Computed values

In experiments on CsGaS2 (C2/c), the volume is 30.83 Å³/atom (diffraction).
Task: estimate the r²SCAN result for CsGaS2-mC16 (C2/c).
Answer: volume 31.6 A^3/atom